Simulation summary

PBE+D3(BJ) run on 1T-PtSe2 in P-3m1, -0.75% biaxial strain in the (0001) plane finished: lowest ω_opt(Γ) (< 0 if imaginary) = 162.4 cm^-1
PBEsol run on half-Heusler TiPtGe in F-43m, +0.5% biaxial strain in the (111) plane (remark: without LO-TO splitting) finished: highest-frequency Γ mode without LO–TO splitting = 246 cm^-1
PBEsol run on CrN (chromium nitride) in I4/mmm, tetragonal finished: atomic volume = 8.5 Å³ per atom; vs experiment: CrN (Fm-3m): volume = 8.92 Å³/atom (diffraction)
SevenNet-l3i5 (machine-learned potential) run on WMo3Si8 in C2/m, monoclinic finished: atomic volume = 13.6 Å³ per atom
PBE run on NdNi2GeC in Cmcm, orthorhombic finished: E_f = -0.35 eV/atom
rev-vdW-DF2 run on GaP (gallium phosphide) in P6_3/mmc, hexagonal (remark: without LO-TO splitting) finished: highest-frequency Γ mode without LO–TO splitting = 437 cm^-1; vs experiment: GaP (zinc blende, F-43m): highest zone-centre phonon = 367.3 cm⁻¹ (300 K, Raman scattering)
HSEsol run on MgI2 (magnesium iodide) in R-3m, rhombohedral, +3% biaxial strain in the (0001) plane, other dimensions held finished: calculated energy band gap = 4.02 eV
revPBE run on GeSi7 in P-4m2, -2% biaxial strain in the (001) plane finished: lowest ω_opt(Γ) (< 0 if imaginary) = 100.7 cm^-1
GW (G0W0 from PBE) run on HfZrO4 (HZO) in P-4m2, tetragonal, -0.75% biaxial strain in the (001) plane finished: calculated minimum direct band gap = 6.011 eV
PBE run on SnSb2S2Te2, two-dimensional structure, +1% biaxial strain in its plane finished: strain energy per atom = 1.196 meV/atom, average in-plane stress (tensile positive) = 0.954 N/m
PET-MAD-S 1.6 (machine-learned potential) run on beta-molybdenum digermanide, +1% biaxial strain in the (001) plane, other dimensions held (remark: without LO-TO splitting) finished: highest-frequency Γ mode without LO–TO splitting = 251 cm^-1
PET-OMat-S (machine-learned potential) run on Ni4Cu3In7 in P3m1, trigonal finished: lowest ω_opt(Γ) (< 0 if imaginary) = 11.26 cm^-1
PBEsol run on NbTaMo2 in Fm-3m, cubic (remark: without LO-TO splitting) finished: highest-frequency Γ mode without LO–TO splitting = 250 cm^-1
SevenNet-0 (machine-learned potential) run on TiSiO4 in P-3m1 finished: atomic volume = 20.6 Å³ per atom
rev-vdW-DF2 run on Cd6SSe2Te3 in P3m1, trigonal (remark: doubtful: it includes the strain energy of another functional's geometry) finished: E_f = -0.46 eV/atom
LDA run on TiSn3S8 in R-3m, rhombohedral (remark: doubtful: it includes the strain energy of another functional's geometry) finished: E_f = -0.75 eV/atom
PBE+D3(BJ) run on GaAl2B3N6 in Cm (remark: doubtful) finished: hole eff. mass (directional harmonic avg.) = 0.809 mₑ
r²SCAN run on Fe6CoPt in P4/mmm, tetragonal finished: total magnetic moment per atom = 2.39 μ_B/atom
PBE+U run on Rb5Mn3O6 in I-42d, tetragonal finished: lattice parameter along the a axis = 8.900 angstrom, c-axis lattice parameter = 15.12 angstrom
PBEsol run on Hf2CN in P4/mmm, tetragonal finished: E_f = -1.57 eV/atom
GLLB-SC run on Pb2ZrTiO6 (PZT 50/50) in Imm2, orthorhombic, +4.5% shear strain between [010] and [001] finished: calculated minimum direct band gap = 4.453 eV
PBEsol run on InCu3O2 in R-3m, rhombohedral finished: electronic DOS in a window of about ±0.2 eV centered on the Fermi energy = 0.048 states/eV per atom
MACE-MPA-0 (machine-learned potential) run on HfTaMoSi6 in P2, monoclinic (remark: without LO-TO splitting) finished: highest-frequency Γ mode without LO–TO splitting = 374 cm^-1
r²SCAN run on TiO2 (titanium dioxide) in P6_222, hexagonal (remark: doubtful: it includes the strain energy of another functional's geometry) finished: energy relative to the P3121 phase = 0.04 meV/atom
vdW-DF-C09 run on Ti2Pt2GeSi in Pmn2_1, orthorhombic (remark: doubtful: it includes the strain energy of another functional's geometry) finished: E_f = -0.92 eV/atom
PBE run on zinc-blende cupric oxide, at 1 GPa (remark: doubtful: it includes the strain energy of another functional's geometry) finished: relative enthalpy ΔH vs. the P63/mmc polymorph = -111.2 meV/atom
PBE run on Ba2SrZr2SnO9 in P3m1, trigonal, at 8 GPa finished: lattice parameter along the a axis = 5.841 angstrom, c-axis lattice parameter = 7.143 angstrom, density = 6.352 g/cm3, average nearest-neighbor distance ⟨d_NN⟩ = 2.227 angstrom, shortest O–neighbor distance in the first coordination shell = 2.050 angstrom, distance from O to its farthest first-shell neighbor = 2.076 angstrom
PBE+U run on Sr2Cr2Ti4O13 in C2/m, monoclinic finished: largest atomic spin magnetic moment = 2.890 Bohr magnetons
GW (G0W0 from PBE) run on Ge3Si in R3m, rhombohedral finished: calculated energy band gap = 0.91 eV
MACE-MPA-0 (machine-learned potential) run on Ti3Nb2Ru5 in P2/m, -0.8% uniaxial strain along [100] finished: atomic volume = 15.1 Å³ per atom
MACE-MPA-0 (machine-learned potential) run on Sc2InAlN4 in Cmmm, orthorhombic, +1% uniaxial strain along [100] finished: atomic volume = 11.2 Å³ per atom
WC run on FePtNi in P3m1, -1.5% biaxial strain in the (0001) plane finished: electronic DOS in a window of about ±0.2 eV centered on the Fermi energy = 0.834 states/eV per atom, ⟨v_F⟩ = 4.170 10⁵ m/s, DOS spin polarization near E_F = -55.95 %, largest atomic spin magnetic moment = 2.797 Bohr magnetons